Computed values

Sn2ZrS4Se2 (Cm, no. 8), -0.75% biaxial strain parallel to (010)
functional: HSE06+D3(BJ)
lowest optical phonon at the zone centre (negative if imaginary): 41.22 cm⁻¹

SrCu2Te2 (I4/mmm), -1.2% uniaxial strain along [100]
functional: HSE06
lattice constant c: 14.23 Å
density: 6.357 g/cm³
mean distance to the nearest neighbour: 2.835 Å
shortest distance from Cu to its first shell of neighbours: 2.674 Å
longest distance from Cu to its first shell of neighbours: 2.937 Å
mean transverse strain: 0.208 %

Mg2As2O7 (C2/m), at 15 GPa
functional: PET-OMat-S (machine-learned potential)
volume: 11.0 Å³/atom
measured: Mg2As2O7 (C2/m) at ambient pressure: volume = 11.77 Å³/atom (diffraction)

CaKAs (P4/nmm, no. 129)
functional: HSE06
computed smallest direct gap: 2.257 eV

RhPd5V2 (I4/mmm, no. 139)
functional: vdW-DF2
volume: 15.9 Å³/atom

chalcopyrite copper aluminum disulfide, -1.5% biaxial strain parallel to (110)
functional: r²SCAN
volume: 18.0 Å³/atom
measured: unstrained CuAlS2 (I-42d): volume = 18.57 Å³/atom (diffraction)

omega-zirconium (P6/mmm, no. 191)
functional: LDA
lowest optical phonon at the zone centre (negative if imaginary): 61.55 cm⁻¹

NbB4 (C2/m, no. 12)
functional: HSE06
volume: 9.0 Å³/atom

VY2PO8 (I-4m2, no. 119)
functional: HSE06
remark: doubtful: it includes the strain energy of another functional's geometry
energy of mixing from YPO4 and YVO4 in the I41/amd structure: 6.087 meV/atom

Mo4WNb3 (P4/mmm, no. 123)
functional: PET-MAD-S 1.6 (machine-learned potential)
lowest optical phonon at the zone centre (negative if imaginary): 58.90 cm⁻¹

TiN (titanium nitride) (P-6m2, no. 187)
functional: PBEsol
volume: 9.5 Å³/atom
measured: TiN (Fm-3m): volume = 9.49 Å³/atom (diffraction)

Hg2Cd3Se2Te3 (R3m, no. 160)
functional: PBEsol
volume: 31.9 Å³/atom

CrMo3Ru2 (R-3m)
functional: MACE-MPA-0 (machine-learned potential)
shear modulus (Hill average): 86.58 GPa
Young's modulus (Hill average): 234.4 GPa
highest zone-centre vibration of the computed cell: 231.2 cm⁻¹
energy of mixing from Cr2Ru and Mo2Ru in the Fd-3m structure: 29.94 meV/atom
Poisson's ratio (Hill average): 0.353
longitudinal speed of sound in a polycrystal: 6.073 km/s

ordered Mg0.75Hg0.25O (P-43m, no. 215)
functional: PBEsol
formation energy: -2.03 eV/atom

2H-SnS2 (P-3m1), +3% shear strain between [11-20] and [1-100]
functional: HSE06+D3(BJ)
computed smallest direct gap: 2.749 eV
measured: unstrained SnS2 (P-3m1): smallest direct gap = 2.88 eV (optical measurement)

B5N3PAs (Imm2), at 2 GPa
functional: PBEsol
volume: 8.2 Å³/atom

Sn4SSeTe2 (R3m), +3.6% biaxial strain in the (11-20) plane
functional: SOGGA
remark: doubtful: the cells may differ in a second way, such as a distortion that only some of them made, so their differences needn't come from the stated change
lowest optical phonon at the zone centre (negative if imaginary): 40.27 cm⁻¹

RbZn4P3 (R-3m)
functional: HSE06
computed smallest direct gap: 1.323 eV

PbSrNa2Br6 (R3, no. 146)
functional: HSE06
remark: without LO-TO splitting
highest zone-center phonon frequency: 147 cm-1

Zr2DyN3 (P-3m1, no. 164)
functional: PET-OMat-S (machine-learned potential)
elastic constant C44: 157.2 GPa
Poisson's ratio (Hill average): 0.224
longitudinal speed of sound in a polycrystal: 6.853 km/s
transverse speed of sound in a polycrystal: 4.087 km/s
elastic Debye temperature: 575.1 K

ordered Ge0.75Si0.25 (P3m1, no. 156), +2% biaxial strain parallel to (0001)
functional: r²SCAN
energy relative to the unstrained cell: 10.06 meV/atom
mean in-plane stress, positive in tension: 3.683 GPa

Tl6Si5 (R-3c, no. 167)
functional: PBEsol
volume: 25.1 Å³/atom

Au4SiP (R-3m, no. 166)
functional: PET-OMat-S (machine-learned potential)
lowest optical phonon at the zone centre (negative if imaginary): 33.38 cm⁻¹

CuSn5 (Cmmm), on the lattice of AgSn5
functional: PET-OMat-S (machine-learned potential)
remark: without LO-TO splitting
highest zone-center phonon frequency: 100 cm-1